DFT results

According to HSE06@PBE, the (010) surface of GaAl2N3 [Imm2] (18.7 Å film) has an ionization potential of 6.60 eV.
At the HSEsol level, HfSiSe [P4/nmm] shows a calculated band gap of 0.00 eV.
According to PBE, a neutral Si vacancy (site 2 of 2) in α-trisilicon tetranitride (28-atom cell, N-rich) (remark: doubtful: it includes the strain energy of another functional's geometry) has a formation energy of 8.79 eV.
At the BLYP level, ordered Sc0.5Al0.5N(11-20) surface [R-3m, No. 166] (6.1 Å film) shows an electron affinity of 2.12 eV.
In experiments on bulk Ga2O3 (β, C2/m), the optical gap is 4.7 eV (single crystal, (100) face, UV transmission). According to HSE06@PBE, monoclinic gallium sesquioxide(100) surface (12.1 Å film) has a calculated band gap of 3.65 eV.
When ZrOS (P213) is measured, a = 5.701 Å (single crystal, 295 K, single-crystal X-ray diffraction) and the density is 4.87 g/cm³ (cubic). According to PBEsol, cubic zirconium oxide sulfide has a lattice constant a of 5.677 Å, a density of 5.056 g/cm³, a mean distance to the nearest neighbour of 2.241 Å and a shortest distance between two atoms of 2.072 Å.
According to PBEsol, ordered Cs0.5K0.5Br(11-20) surface [P-3m1, No. 164] (7.1 Å film) has an ionization potential of 5.44 eV.
According to PBEsol, scheelite-type lutetium vanadate(001) surface (8.2 Å film) has an ionization potential of 7.41 eV.
At the PET-OMat-S (machine-learned potential) level, neutral H at an interstitial site in Ge1 Si7 Sn4 [Pm, No. 6] (24-atom cell, from the pure elements) shows a formation energy of 1.08 eV.
At the PBEsol level, the (010) surface of Nb2AsP [Imm2] (3.4 Å film) shows an ionization potential of 4.92 eV.
According to HSE06, a 2D sheet of Hf1 S6 Se2 Sn3 has a calculated band gap of 1.40 eV.
At the rigid-ion Morse (force field) level, ordered ZnSn0.5Ge0.5O3 [R3, No. 146] shows a volume of 10.4 Å³ per atom.
According to PBEsol, Al1 As2 Ga2 Sb1(100) surface [Pmn2_1, No. 31] (8.2 Å film) has an electron affinity of 4.13 eV.
At the PBE level, Zr-site Hf in zirconium cobalt germanide Zr4Co7Ge6 [Im-3m, No. 229] (1 in 8) shows a density of states within about 0.4 eV of the Fermi level of 0.529 states/eV per atom.
According to PBEsol, Ca-site Lu in calcium palladium fluoride CaPdF6 [R-3, No. 148] (1 in 4) has a net spin moment of the cell of 1 μB and a largest spin moment on one atom of 0.212 μB.
At the PBE level, the (11-20) surface of Pd-Ag compound PdAg3 [P-6m2, No. 187] (4.2 Å film) shows a work function of 4.22 eV.
At the PBEsol level, LaCo2GeSi [I4mm] shows a calculated band gap of 0.00 eV.
According to PBE, phenacite-type trigermanium tetranitride(0001) surface (4.6 Å film) has a calculated smallest direct gap of 0.499 eV.
According to PBE, Cs2 H1 I1 [P4/mbm, No. 127] has a hole mass (harmonic mean over directions) of 3.519 m_e, a shear modulus (Hill average) of 4.45 GPa, a Young's modulus (Hill average) of 11.36 GPa, an elastic constant C11 of 16.28 GPa, an elastic constant C12 of 4.24 GPa and an elastic constant C13 of 2.92 GPa.
At the PBEsol level, the rhenium molybdenum telluride Re3MoTe8 [Pm, No. 6] shows a density of states within about 0.4 eV of the Fermi level of 0.461 states/eV per atom.
At the LDA level, a (110)-oriented film of tin lead sulfide SnPbS2 (about 12 Å thick ({100} on the underlying cubic axes)) shows an electron affinity of 3.49 eV.
According to MACE-MPA-0 (machine-learned potential), Cr-site Nb in hafnium chromium nitride HfCr3N4 [Pm-3m, No. 221] (1 in 12) (remark: not the ground state) has a substitution energy of -1.12 eV.
At the PBEsol level, Ba2 F3 H1 [R3m, No. 160] (remark: doubtful) shows a hole mass (harmonic mean over directions) of 5.227 m_e.
At the LDA level, In substituting for Si (next to 3 C) in GeSi3C3Sn [P3m1] (1 in 12) (remark: doubtful: it includes the strain energy of another functional's geometry) shows a substitution energy of -0.01 eV.
At the PBEsol level, a neutral Al vacancy in GaAlP2 [P3m1] (36-atom cell) shows a net spin moment of the cell of 1.073 μB and a largest spin moment on one atom of 0.176 μB.
Measurements on Mg0.5Zn0.5O (alloy, P63mc) find a band gap of 4.5 eV (film). According to PBE, ordered Mg0.5Zn0.5O(100) surface [Pmn2_1, No. 31] (8.3 Å film) has a calculated smallest direct gap of 2.191 eV.
At the PBEsol level, ordered Li3Sb0.5As0.5(10-10) surface [R-3m, No. 166] (6.5 Å film) shows an ionization potential of 3.35 eV.
Experiment gives bulk InN (zincblende, F-43m) a band gap of 0.61 eV (direct). At the HSEsol level, the (110) surface of InN [F-43m] (3.6 Å film) shows a calculated band gap of 1.96 eV.
At the LDA level, neutral interstitial Ge in Ge3 Si1 Sn2 [P3m1, No. 156] (24-atom cell, from the pure elements) (remark: doubtful: it includes the strain energy of another functional's geometry) shows a formation energy of 2.32 eV.
According to PBE, the Ru-Co-Ni-Al compound Ru2CoNi3Al6 [Cmmm, No. 65] has a bulk modulus of 177 GPa.
At the PBEsol level, a neutral Ge vacancy (site 14 of 15) in ordered Ge0.9375Si0.0625 [Pm, No. 6] (32-atom cell, Ge-rich) (remark: doubtful: it includes the strain energy of another functional's geometry) shows a formation energy of 2.36 eV.
According to HSE06, ordered Al0.125In0.125Ga0.75N [Cm, No. 8] (remark: doubtful: it includes the strain energy of another functional's geometry) has an energy of mixing from InGa3N4 and AlGa3N4 in the Cm structure of 4.865 meV/atom.